Q: What does DFT-PBEsol give for FeRu$_7$ [Fm$\bar{3}$m, no. 225]?
A: The volume is 13.1 Å³/atom.

Task: estimate the DFT-HSE06 result for ordered Hf$_{0.25}$Zr$_{0.25}$Ti$_{1.5}$Mn [I4/mmm, no. 139] (at 10 GPa).
Answer: volume 14.5 Å³/atom

Q: What does DFT-HSE06 give for Ge$_2$SiN$_4$ [I$\bar{4}$2d, no. 122] (-2% uniaxial strain along [001])?
A: The volume is 10.5 Å³/atom.

Q: What does DFT-r2SCAN give for TiAu$_6$Zn [P4/mmm, no. 123] (remark: doubtful: it relaxed to a cell whose proportions differ from the given one's by over 8%)?
A: The volume is 17.1 Å³/atom.

Q: What does DFT-r2SCAN give for VNi$_3$ [P6$_3$/mmc, no. 194]?
A: The volume is 10.9 Å³/atom.
Experimentally, VNi3 (I4/mmm) has a volume of 11.31 Å³/atom (diffraction).

Q: What does DFT-r2SCAN give for hexagonal yttrium oxide [P$\bar{3}$m1, no. 164]?
A: The volume is 13.5 Å³/atom.
Measurements on Y2O3 (Ia-3) find a volume of 14.87 Å³/atom (diffraction).

Q: What does DFT-PBEsol give for NiCr$_2$TiSe$_6$ [R3, no. 146]?
A: The volume is 18.4 Å³/atom.

Task: estimate the MACE-MPA-0 (machine-learned potential) result for BaIrPtO6 [P312] (+1% biaxial strain in the (0001) plane).
Answer: volume 16.1 Å³/atom

Task: estimate the PET-OMat-S (machine-learned potential) result for GdScSi [I4/mmm, no. 139].
Answer: volume 23.2 Å³/atom

Q: What does HSE06+D3 give for indium selenoiodide (InSeI) [P3m1, no. 156]?
A: The volume is 31.8 Å³/atom.
Experiment gives InSeI (I41/a) a volume of 36.45 Å³/atom (diffraction).

Task: estimate the HISS result for KLiMnO$_2$ [C2/m, no. 12] (spins ferromagnetic).
Answer: volume 13.5 Å³/atom

Q: What does DFT-PBEsol give for ZrRh6Al [P4/mmm] (+2% biaxial strain in the (001) plane)?
A: The volume is 14.5 Å³/atom.

Task: estimate the DFT-PBEsol result for In5N3As2 [R3m].
Answer: volume 19.9 Å³/atom

Task: estimate the DFT-PBEsol result for SrMg$_3$SnN$_4$ [Cm, no. 8].
Answer: volume 14.1 Å³/atom

Q: What does DFT-r2SCAN give for V5Pd [C2/m] (-2.25% biaxial strain in the (001) plane)?
A: The volume is 13.1 Å³/atom.

Task: estimate the DFT-HSE06 result for LuSeH [P$\bar{6}$m2, no. 187].
Answer: volume 15.7 Å³/atom

Task: estimate the SCAN+rVV10 result for Pd2AuIn [P4/mmm].
Answer: volume 16.2 Å³/atom

Task: estimate the DFT-PBEsol result for MoPd$_2$ [I4/mmm, no. 139].
Answer: volume 14.6 Å³/atom

Task: estimate the HSE06+D3(BJ) result for benzene I (C$_6$H$_6$) (+2.25% biaxial strain in the (010) plane).
Answer: volume 9.7 Å³/atom
Experiment gives unstrained C6H6 (Pbca) a volume of 10.30 Å³/atom (150 K, diffraction).

Q: What does DFT-PBEsol give for BaSrHgGe [P$\bar{4}$3m, no. 215]?
A: The volume is 30.6 Å³/atom.

Q: What does DFT-r2SCAN give for rocksalt aluminum nitride (-1% uniaxial strain along [110])?
A: The volume is 8.1 Å³/atom.
As measured, unstrained AlN (P63mc) has a volume of 10.43 Å³/atom (diffraction).

Q: What does GFN1-xTB (tight binding) give for Ge$_3$PbC$_4$ [Pm, no. 6]?
A: The volume is 15.1 Å³/atom.

Q: What does GFN1-xTB (tight binding) give for Pb$_4$SnSe$_3$Te$_2$ [R3m, no. 160] (+0.75% biaxial strain in the (11-20) plane)?
A: The volume is 27.0 Å³/atom.

Q: What does HSE06+D3 give for C$_{22}$H$_{18}$N$_4$O$_6$S$_2$ [P2$_1$/c, no. 14]?
A: The volume is 9.9 Å³/atom.
Experiment gives it a volume of 9.99 Å³/atom (123 K, diffraction).